Compound, Symmetry, System, observed, Method, Lattice contribution to the c-axis thermal conductivity at 300 K from Boltzmann transport theory at the r2SCAN level [W/(m K)]
AsLaS, "Pnma, orthorhombic", temperature: 300, -, r2SCAN+rVV10, 3.41
GeO4W, "P21/c, monoclinic", temperature: 300, -, DFT-r2SCAN, 4.39
Cu15NaS32Sn8Zn8, "P-4, tetragonal", temperature: 300, -, DFT-r2SCAN, 5.60
cubic KO3Ta, -, temperature: 300, thermal conductivity = 13.1 W/(m K) (300 K), DFT-r2SCAN, 9.43